Simulation summary

α-SnSe (Pnma, orthorhombic) ((100) biaxial strain, ε = -0.8%) was studied in DFT-LDA, where its strain energy E_s equals 0.991 meV/atom and its mean in-plane normal stress in the tension-positive convention equals -0.777 GPa.
In the lab, Te1 Zn1 (F-43m) shows a volume of 28.22 Å³/atom (diffraction). Within RPBE, cubic Te1 Zn1 (F-43m, cubic) is found to have a volume of 30.7 Å^3/atom.